Simulation summary

Crystal; Symmetry; Case; Functional; Remark; Result; expt.
dhcp Al; -; under biaxial strain of +2.25% in the (0001) plane; LDA; -; "DOS within ~0.2 eV of EF 0.392 states/eV per atom; ⟨vF⟩ 12.93 10⁵ m/s; elastic strain energy 7.398 meV per atom; half-trace of the in-plane stress tensor (compression negative) 2.854 GPa"; -
Ti2NbCo3; Amm2; -; PBEsol; -; "DOS within ~0.2 eV of EF 1.321 states/eV per atom; spin polarisation of the electronic states near the Fermi level -28.49 %; highest spin moment of any atom 1.121 μB"; -
V3Pb; Cmcm; -; PBEsol; -; "DOS within ~0.2 eV of EF 0.840 states/eV per atom; Voigt–Reuss–Hill shear modulus 57.48 GPa; Young's modulus (Voigt–Reuss–Hill average) 150.7 GPa; Poisson's ratio (Hill) 0.311; speed of sound (longitudinal, polycrystalline) 4.678 km/s; polycrystalline transverse sound velocity 2.450 km/s"; -
PdPt2AgO6; Cmmm; +1.6% biaxial strain in the (001) plane; PET-MAD-S 1.6 (machine-learned potential); -; volume 11.8 A^3/atom; -
MgHg2ZnS4; R3m; -; PET-OMat-S (machine-learned potential); -; formation energy -0.60 eV/atom; -
Y5Nb2O12; C2/m; under biaxial strain of +1% in the (001) plane; r²SCAN; -; volume 13.6 A^3/atom; -
Pd9Ni2Au; P4/mmm; 12 GPa; r²SCAN; doubtful; volume 13.8 A^3/atom; -
quartz (SiO2); P3_221; +1.2% shear deformation between [11-20] and [0001]; MACE-MPA-0 (machine-learned potential); -; "elastic strain energy 0.316 meV per atom; τ_shear 0.627 GPa"; -
Y2TaCo2; Immm; under biaxial strain of -3% in the (001) plane; SevenNet-0 (machine-learned potential); -; "elastic strain energy 17.24 meV per atom; half-trace of the in-plane stress tensor (compression negative) -4.996 GPa"; -
Cr2TaNbC4; Imma; Imma ordering, 62% unlike pairs; PBEsol; not the ground state; magnetic moment 0.38 μB/atom; -
KInBr3; R-3; -; SevenNet-l3i5 (machine-learned potential); -; "Voigt–Reuss–Hill shear modulus 4.89 GPa; Young's modulus (Voigt–Reuss–Hill average) 13.25 GPa; elastic constant C11 24.06 GPa; elastic constant C12 12.63 GPa; elastic constant C13 11.75 GPa; elastic constant C33 18.68 GPa"; -
orthorhombic CaZrO3; -; 4 GPa; MACE-MPA-0 (machine-learned potential); -; volume 13.0 A^3/atom; CaZrO3 (Pnma) at ambient pressure: volume = 12.87 Å³/atom (diffraction)
wurtz-stannite Ag2HgGeS4; Pmn21; -; PBEsol; -; formation energy -0.25 eV/atom; -
Sc3Ni4Zn2; C2/m; -; r²SCAN+rVV10; -; formation energy -0.40 eV/atom; -
Sc3GaAl2N6; Cm; under uniaxial strain of -1.6% in the [001] direction; r²SCAN; -; "maximum first-shell bond length around scandium 2.455 angstrom; average lateral strain 0.387 %"; -
tetragonal CHN; I4mm; -; PBEsol+D3(BJ); -; average electron effective mass 1.26 m₀; -
cubic TiAl3; -; -; HSE03; -; compression modulus 114 GPa; TiAl3 (tI8, I4/mmm): bulk modulus = 105.6 GPa (polycrystal, average of single-crystal constants)
Hf6ZrTiP2; P4/mmm; -; HSE06; -; volume 22.6 A^3/atom; -
CoPt3Pd4; C2/m; -; SevenNet-l3i5 (machine-learned potential); without LO-TO splitting; highest Γ-point phonon frequency 214 cm^-1; -
Pd3TaTeSe7; Pm; under uniaxial strain of -1.2% in the [001] direction; r²SCAN+D3(BJ); -; "unit cell dimension a 5.581 angstrom; b-axis lattice constant 3.664 angstrom; lattice constant c 12.73 angstrom; mass density 7.538 g/cm³; mean nearest-neighbor separation 2.515 angstrom; shortest Pd–neighbor distance in the first coordination shell 2.477 angstrom"; -
NpSi2; C2/c; under biaxial strain of +2% in the (010) plane; PBEsol; -; "DOS within ~0.4 eV of EF 1.871 states/eV per atom; highest spin moment of any atom 3.356 μB; elastic strain energy 12.48 meV per atom; half-trace of the in-plane stress tensor (compression negative) 5.456 GPa"; -
Mo5W4Al; P4/mmm; -; SevenNet-l3i5 (machine-learned potential); -; volume 15.9 A^3/atom; -
Li2CdSiTe4; I-42m; -2.25% uniaxial strain along [001], other dimensions held; HSE06; -; "calculated minimum direct band gap 2.128 eV; elastic strain energy 1.843 meV per atom; uniaxial stress σ (positive in tension) -0.836 GPa"; -
MoRu4Cu; I422; -; PET-OMat-S (machine-learned potential); -; lowest optical-branch frequency at the BZ center (negative for an imaginary mode) 28.76 cm^-1; -